Computed values

Q: What does hybrid DFT (HSE06) give for Sr2AlNbO6 (strontium aluminum niobate) (space group P4/mmm)?
A: The theoretical band gap is 1.63 eV.

Q: What does hybrid DFT (HSE06) give for TiGeSiO6 (space group P2) ((001) plane strained biaxially by -3%, remaining dimensions unchanged)?
A: The theoretical band gap is 6.37 eV.

Q: What does HSE06@PBE give for Cs4SnO4 (space group C2/c)?
A: The theoretical band gap is 3.84 eV.

Task: estimate the optB88-vdW result for Sn2CGe (space group R3m).
Answer: theoretical band gap 0.00 eV

Task: estimate the DFT-PBEsol result for Ge3Si2C3 (space group P3m1).
Answer: theoretical band gap 0.00 eV

Task: estimate the TPSS result for GeSi6 (space group R3m) (+2% biaxial strain in the (0001) plane, other dimensions held).
Answer: theoretical band gap 0.55 eV

Q: What does DFT (r2SCAN) give for NbMo3N4 (space group P-6m2) ((0001) in-plane biaxial strain of +1%)?
A: The theoretical band gap is 0.00 eV.

Task: estimate the WC result for HfWO4 (space group Pmn2_1) ((001) in-plane biaxial strain of +1.2%).
Answer: theoretical band gap 0.00 eV

Task: estimate the DFT-PBE result for Ni3Sn2Sb2 (space group C2/m) (-1% biaxial strain in the (001) plane).
Answer: theoretical band gap 0.00 eV

Q: What does revTPSS give for Ti4CN (space group I-4m2)?
A: The theoretical band gap is 0.00 eV.

Q: What does DFT (r2SCAN) give for NbP4 (space group P4/mmm)?
A: The theoretical band gap is 0.00 eV.

Task: estimate the GW (G0W0 from PBE) result for ScCu2GaO4 (space group P-3m1) (+1.6% strain along the [0001] axis, no transverse cell relaxation).
Answer: theoretical band gap 2.07 eV

Q: What does DFT (LDA) give for Co3Al4 (space group C2/m)?
A: The theoretical band gap is 0.00 eV.

Q: What does WC give for Nb6AlAs (space group Pm-3)?
A: The theoretical band gap is 0.00 eV.

In the lab, GaN (P63mc) shows a band gap of 3.44 eV (2H, direct).
Q: What does vdW-DF-cx give for α-gallium(III) nitride (initially wurtzite)?
A: The theoretical band gap is 1.88 eV.

Q: What does hybrid DFT (HSE06) give for a nanosheet of CdHgBr4?
A: The theoretical band gap is 3.25 eV.

Task: estimate the DFT-PBE result for Ba2HgFeS4 (space group P4/mmm) ((110) in-plane biaxial strain of +0.5%).
Answer: theoretical band gap 0.00 eV

As measured, CdZn3O4 (alloy, P63mc) has a band gap of 2.46 eV (film, near-band-edge luminescence).
Q: What does HSE06@PBE give for CdZn3O4 (space group Cm) (on the lattice of MgZn3O4)?
A: The theoretical band gap is 2.11 eV.

In experiments on unstrained Al5C3N (alloy, P63/mmc), the band gap is 2.2 eV.
Task: estimate the DFT-PBEsol result for Al5C3N (space group P6_3/mmc) (-1% [0001] uniaxial strain).
Answer: theoretical band gap 1.37 eV

Task: estimate the GW (G0W0 from PBE) result for VRuSb (space group F-43m) (on the lattice of NbRuSb).
Answer: theoretical band gap 0.58 eV

In the lab, SiC (P63mc) shows a band gap of 3.26 eV (4H, indirect).
Q: What does DFT-PBEsol give for 4H-SiC (space group P63mc) (started as P63mc (form 1))?
A: The theoretical band gap is 2.12 eV.

Q: What does DFT (r2SCAN) give for Mn3ZnN (space group Pm-3m)?
A: The theoretical band gap is 0.00 eV.

Experiment gives unstrained CuI (F-43m) a band gap of 2.95 eV.
Task: estimate the DFT (LDA) result for CuI (space group P4/nmm) (+2% uniaxial strain along [110], other dimensions held).
Answer: theoretical band gap 1.74 eV

Measurements on SrSe (NaCl type, Fm-3m) at ambient pressure find a band gap of 3.81 eV (single crystal, 2 K, indirect, X conduction band to Γ valence band).
Task: estimate the PBEsol+D3(BJ) result for rock salt strontium selenide (pressurized to 4 GPa).
Answer: theoretical band gap 1.78 eV

As measured, unstrained PbSe (Fm-3m) has a band gap of 0.27 eV (powder, diffuse reflectance).
Task: estimate the DFT-PBEsol result for rock salt lead(II) selenide ((001) in-plane biaxial strain of -2%) (remark: doubtful: the gap is so narrow that the bands may be crossed or inverted).
Answer: theoretical band gap 0.14 eV

As measured, LaNi5 (Haucke compound, P6/mmm) at ambient pressure has a band gap of 0 eV (a metal, no gap).
Q: What does DFT-PBEsol give for CaCu5-type lanthanum pentanickel (space group P6/mmm) (pressurized to 8 GPa)?
A: The theoretical band gap is 0.00 eV.

Q: What does DFT (r2SCAN) give for BaMgTe2O7 (space group Ama2) (+3% strain along the [100] axis, no transverse cell relaxation)?
A: The theoretical band gap is 2.53 eV.

Task: estimate the HSE06@PBE result for KLiBi2O6 (space group R3).
Answer: theoretical band gap 0.92 eV

Q: What does GW (G0W0 from PBE) give for MgZnTe2 (space group P3m1)?
A: The theoretical band gap is 2.15 eV.

Task: estimate the HSEsol result for Sr2TiSnO6 (space group P4/mmm).
Answer: theoretical band gap 4.42 eV

Task: estimate the DFT (r2SCAN) result for Hf3ZrTiN5 (space group Imm2) ((001) in-plane biaxial strain of +1.5%).
Answer: theoretical band gap 0.00 eV

Task: estimate the vdW-DF-cx result for ZrNi4Zn (space group F-43m) ((110) in-plane biaxial strain of +1.6%).
Answer: theoretical band gap 0.00 eV